Calculated properties

When cubic TiMnCo$_{4}$ (F$\bar{4}$3m) (+3% biaxial strain in the (001) plane) is calculated with MACE-MPA-0 (machine-learned potential), the volume is 12.7 Å³ per atom. When tetragonal Sc$_{2}$BC$_{2}$ (I4/mmm) (+0.75% biaxial strain in the (001) plane) is calculated with GGA-PBEsol, the lowest optical phonon at the zone centre (negative if imaginary) is 208.8 cm⁻¹. We ran r²SCAN on tetragonal Ba$_{3}$ScPt$_{4}$ (P4/mmm) and found that its bulk modulus is 65 GPa. When rhombohedral CaAl$_{2}$ZrO$_{6}$ (R3) is calculated with MACE-MPA-0+D3(BJ) (machine-learned potential), the elastic constant C44 is 87.59 GPa, the Poisson's ratio (Hill average) is 0.244, the longitudinal speed of sound in a polycrystal is 7.861 km/s, the transverse speed of sound in a polycrystal is 4.577 km/s and the elastic Debye temperature is 696.6 K. We ran r²SCAN on rhombohedral CsIrF$_{6}$ (R$\bar{3}$m) (+1.5% uniaxial strain along [0001]) and found that its mean transverse strain is -0.134 %. We ran r²SCAN on rhombohedral Tl$_{4}$MnSnF$_{12}$ (R$\bar{3}$m) (-1% biaxial strain in the (0001) plane) and found that its strain normal to the (0001) plane is 1.159 %. We ran HSE06+D3(BJ) on 1T-NbTe$_{2}$ (P$\bar{3}$m1) (-2.4% uniaxial strain along [11-20], other dimensions held) and found that its calculated band gap is 0.00 eV. When unstrained NbTe2 (C2/m) is measured, the band gap is 0 eV (a metal, no gap). When orthorhombic TiCu$_{3}$Al$_{8}$ (C222) (at 6 GPa) is calculated with r²SCAN, the density of states within about 0.4 eV of the Fermi level is 0.357 states/eV per atom. When rhombohedral TcCuF$_{6}$ (R$\bar{3}$) (-0.75% biaxial strain in the (0001) plane) is calculated with r²SCAN, the lattice constant a is 4.881 Å, the lattice constant c is 13.99 Å, the density is 4.753 g/cm³, the mean distance to the nearest neighbour is 1.929 Å, the shortest distance from F to its first shell of neighbours is 1.913 Å and the longest distance from F to its first shell of neighbours is 2.041 Å. We ran r2SCAN+D3(BJ)-ATM on D019 Ti$_{3}$Al (-1.2% biaxial strain in the (10-10) plane) and found that its energy relative to the unstrained cell is 3.355 meV/atom and its mean in-plane stress, positive in tension is -2.855 GPa. We ran r²SCAN on rhombohedral Cd$_{4}$PbTe$_{5}$ (R$\bar{3}$m) (at 1.5 GPa) and found that its change in volume is -2.718 %. When monoclinic LaLuO$_{3}$ (P2/c) is calculated with HSE06, the calculated smallest direct gap is 5.431 eV. Experiment gives LaLuO3 (Pnma) an optical gap of 5.6 eV (at an unstated temperature, on a single crystal). We ran BEEF-vdW on Fe5Ga4Si (P4/mmm) and found that its magnetic moment is 0.21 μB per atom. We ran PET-OMat-S (machine-learned potential) on monoclinic TaTi$_{5}$C$_{2}$ (Pm) and found that its lowest optical phonon at the zone centre (negative if imaginary) is 33.47 cm⁻¹. We ran SOGGA11-X on rhombohedral TlCrF$_{6}$ (R$\bar{3}$) and found that its calculated band gap is 6.13 eV. We ran r²SCAN on cubic Pb$_{2}$FeAsO$_{6}$ (Fm$\bar{3}$m) (remark: not the ground state) and found that its magnetic moment is 0.50 μB per atom. When tetragonal CrMnPt$_{6}$ (P4/mmm) (-2% biaxial strain in the (110) plane) is calculated with r²SCAN, the volume is 14.6 Å³ per atom. When cubic Kr (Im$\bar{3}$m) is calculated with r2SCAN+D3(BJ), the median energy of the optical transitions is 13.39 eV and the energy relative to the hcp structure is 6.10 meV/atom. When hexagonal SiP$_{2}$O$_{7}$ (P6$_{3}$/m) (-2% biaxial strain in the (0001) plane) is calculated with GGA-PBEsol, the lowest optical phonon at the zone centre (negative if imaginary) is 91.62 cm⁻¹, the mean electronic relative permittivity is 2.682, the long-wavelength refractive index (mean over directions) is 1.638 and the birefringence (extraordinary less ordinary index) is 0.010. When hexagonal BaZrAs$_{2}$ (P6$_{3}$/mmc) is calculated with SevenNet-l3i5 (machine-learned potential), the volume is 27.4 Å³ per atom. We ran r²SCAN on monoclinic CdSnAsSb (Cc) and found that its volume is 31.6 Å³ per atom. We ran r²SCAN on tetragonal Sc$_{3}$IrZn$_{2}$ (I4/mmm) (+1% biaxial strain in the (001) plane) and found that its density of states within about 0.4 eV of the Fermi level is 0.539 states/eV per atom, its energy relative to the unstrained cell is 1.834 meV/atom and its mean in-plane stress, positive in tension is 1.663 GPa. When hafnon (HfSiO$_{4}$) (+1% uniaxial strain along [001]) is calculated with GGA-PBEsol (remark: doubtful: the result may have an error that comes from the set-up or the analysis), the electron effective mass is 1.58 electron masses. When monoclinic Ba$_{6}$Sr$_{5}$CaMg$_{4}$ (C2/m) (+2% biaxial strain in the (010) plane, other dimensions held) is calculated with r²SCAN, the density of states within about 0.4 eV of the Fermi level is 1.203 states/eV per atom and the mean in-plane stress, positive in tension is 0.543 GPa.